{"compound": "MnFe7", "space_group": "Im-3m", "method": "MEAM (force field)", "cell volume per atom [Å³/atom]": 12}
{"compound": "CdAgSbSe₂", "space_group": "P2₁/m", "method": "GGA-PBEsol", "cell volume per atom [Å³/atom]": 24}
{"compound": "CuAg₃Se₂", "space_group": "R32", "system": "-1.5% (112̄0) biaxial strain", "method": "DFT-LDA", "cell volume per atom [Å³/atom]": 19}
{"compound": "C₆H₉N₅Pd", "space_group": "P1̄", "system": "pressurized to 8 GPa", "method": "HSE06+D3(BJ)", "cell volume per atom [Å³/atom]": 8, "expt.": "C6H9N5Pd (P-1) at ambient pressure: volume 10.02 Å³/atom (150 K, diffraction)"}
{"compound": "Ac₂SeTeF₂", "space_group": "P3̄m1", "method": "HSE", "cell volume per atom [Å³/atom]": 25}
{"compound": "RhNi₅MnTa", "space_group": "Pmmm", "method": "SCAN", "cell volume per atom [Å³/atom]": 12}
{"compound": "MoTa₃C₄", "space_group": "Pm3̄m", "method": "HSE", "cell volume per atom [Å³/atom]": 11}
{"compound": "Cr2B", "space_group": "Fddd", "system": "+3.6% biaxial strain in the (001) plane", "method": "GGA-PBEsol", "cell volume per atom [Å³/atom]": 10, "expt.": "unstrained Cr2B (I4/mcm): volume 9.67 Å³/atom (diffraction)"}
{"compound": "MnB", "space_group": "Cmcm", "system": "-1.6% biaxial strain in the (010) plane", "method": "PET-OMat-S (machine-learned potential)", "cell volume per atom [Å³/atom]": 8, "expt.": "unstrained MnB (Pnma): volume 8.58 Å³/atom (diffraction)"}
{"compound": "CuLaSb", "space_group": "P6₃/mmc", "method": "HSE", "cell volume per atom [Å³/atom]": 25}
{"compound": "SbS", "space_group": "P3̄m1", "system": "-1% (0001) biaxial strain", "method": "r2SCAN+D3(BJ)", "cell volume per atom [Å³/atom]": 26}
{"compound": "MnAl", "space_group": "Pm-3m", "system": "spins parallel", "method": "r²SCAN", "remark": "doubtful", "cell volume per atom [Å³/atom]": 14}
{"compound": "Ta2NbMo3", "space_group": "P4/mmm", "method": "GGA-PBEsol", "cell volume per atom [Å³/atom]": 16}
{"compound": "Rh₂V", "space_group": "I4/mmm", "method": "TM", "cell volume per atom [Å³/atom]": 14}
{"compound": "FeAcLiH₆", "space_group": "P3m1", "method": "HSE", "cell volume per atom [Å³/atom]": 10}
{"compound": "CdSnMg₂Te₄", "space_group": "C2/m", "method": "GGA-PBEsol", "cell volume per atom [Å³/atom]": 27}